compound	space group	method	mean atomic volume [A^3/atom]	expt.
La2Rh3PtGe4	P-4m2	r²SCAN	18.8	-
ZrFe2B2	I4/mmm	r²SCAN	10.7	-
SrMgSi	P4/nmm	r²SCAN	25.8	-
AgAu6Sb	Fmmm	r²SCAN	18.4	-
YPdCuGa2	I-4m2	r²SCAN	17.7	-
Np2AmO6	P-3m1	r²SCAN	13.2	-
Mg16PdAl12	R3m	r²SCAN	19.3	-
Y6As3P2S	C2/m	r²SCAN	23.5	-
BaRuV2O8	P-3	r²SCAN	14.9	-
U(BH4)3	Fm-3c	r²SCAN	11.5	-
Nb7Ir6	R-3m	r²SCAN	16.5	-
SrPtWO6	P312	r²SCAN	14.1	-
Zr2Te3Se	P-3m1	r2SCAN+rVV10	29.8	-
C18H16MnN5O4	P-1	r2SCAN+rVV10	9.3	volume = 9.96 Å³/atom (296 K, diffraction)
BaYScO4	Pnma	r²SCAN	14.6	-
CaAg2In2	P4/nmm	r²SCAN	24.1	-
Ta2NbMoB4	Amm2	r²SCAN	11.0	-
MgPtZn	Cmcm	r²SCAN	16.6	-
Ni2PtIn	I4/mmm	r²SCAN	13.9	-
Sc3CoSb2	Pnma	r²SCAN	21.3	-
CaPaMo2O8	I-4	r2SCAN+U	12.3	-
Nb3WMo4	P4/mmm	r²SCAN	16.4	-
MgPd6As2	C2/m	r²SCAN	15.5	-
Sr3GeN	Pm-3m	r2SCAN+rVV10	27.0	-